Mg₄IrCuSn₂ [P-6m2, no. 187] / HISS / density of electronic states g(E) within roughly 0.2 eV on either side of the Fermi level 0.181 states/eV per atom
CdAlF₆ [R-3, no. 148] / vdW-DF2 / density of electronic states g(E) within roughly 0.2 eV on either side of the Fermi level 1.243 states/eV per atom
cubic CaFeO₃ [Pm-3m, no. 221], lattice parameters set to SrFeO₃ values / DFT-PBEsol / density of electronic states g(E) within roughly 0.2 eV on either side of the Fermi level 0.221 states/eV per atom / spin polarization near the Fermi level -31.80 % / highest spin moment of any atom 2.746 μ_B [lab value: CaFeO3 (Pnma): ordered moment = 3.5 μB (for Fe, the larger of two Fe moments, in a spiral model, at 15 K, by neutron diffraction, on a powder)]
CoIrSi₄ [R-3m, no. 166] / DFT (r2SCAN) / density of electronic states g(E) within roughly 0.2 eV on either side of the Fermi level 0.300 states/eV per atom / ħω_p (directional average) 5.851 eV / basal-plane Drude plasma energy ħω_p 6.421 eV / ħω_p,c 4.502 eV / bulk resistivity × MFP, directional mean 11.45 10⁻¹⁶ Ω m² / resistivity–mean free path product in the basal plane 9.557 10⁻¹⁶ Ω m²